When PaMnRbN3 in P2_1/m is calculated with HSE06 hybrid DFT, the computed band gap is 2.49 eV.
When LiCa2ScSe4 in P2/m is calculated with HSE06 hybrid DFT, the computed band gap is 1.81 eV.
We ran r2SCAN meta-GGA on CuNi2Hf in Pmmn and found that its computed band gap is 0.00 eV.
We ran HSE06 hybrid DFT on Y4BCl5 in C2/m and found that its computed band gap is 0.00 eV.
We ran r2SCAN meta-GGA on AuLa3C in P2_1/m and found that its computed band gap is 0.00 eV.
When VCrMg6O8 in P4/mmm is calculated with HSE06 hybrid DFT, the computed band gap is 1.42 eV.
When C12H24S4 in P2_1 is calculated with HSE06 hybrid DFT, the computed band gap is 5.42 eV.
We ran HSE06 hybrid DFT on InBi2AgSe5 in Cmc2_1 and found that its computed band gap is 1.39 eV.
When W2CaO6 in C2/m is calculated with GW (G₀W₀@r²SCAN), the computed band gap is 1.59 eV.
When Ca2S2O7 in P-1 is calculated with HSE06 hybrid DFT, the computed band gap is 6.37 eV.
We ran HSE06 hybrid DFT on BaSrB2O5 in P21/c and found that its computed band gap is 6.04 eV.
When U2ScLi3Se6 in C2/m is calculated with HSE06 hybrid DFT, the computed band gap is 0.55 eV.
When UHg3Te2Br6 in C2/m is calculated with HSE06 hybrid DFT, the computed band gap is 2.25 eV.
When Co4Ti5Mg in P4/mmm is calculated with r2SCAN meta-GGA, the computed band gap is 0.00 eV.
We ran GW (G₀W₀@r²SCAN) on NiAs2O6 in P-31m and found that its computed band gap is 4.47 eV.
When Fe4CoZnO8 in R3m is calculated with HSE06 hybrid DFT, the computed band gap is 2.09 eV. As measured, Fe4CoZnO8 (alloy, Fd-3m) has a band gap of 1.31 eV (diffuse reflectance).
We ran r²SCAN+rVV10 on PdBa3O in C2/c and found that its computed band gap is 0.00 eV.
We ran r2SCAN meta-GGA on AlRh2Y2 in C2/c and found that its computed band gap is 0.00 eV.
We ran HSE06 hybrid DFT on ScTlLi2Cl6 in R-3 and found that its computed band gap is 4.81 eV.
When Ti8K3O17 in Cm is calculated with HSE06 hybrid DFT, the computed band gap is 1.31 eV.
We ran HSE06 hybrid DFT on PaTmN2Se in I4mm (remark: 4f levels left out) and found that its computed band gap is 2.55 eV.
When silicon carbide in P3m1 is calculated with GW (G₀W₀@r²SCAN), the computed band gap is 3.00 eV. Experiment gives SiC (6H, P63mc) a band gap of 3.0 eV (indirect).
We ran HSE06 hybrid DFT on CsPbCo2Br8 in R-3 and found that its computed band gap is 0.28 eV.
When Cs2H2Cl3F in Fmm2 is calculated with HSE06 hybrid DFT, the computed band gap is 6.23 eV.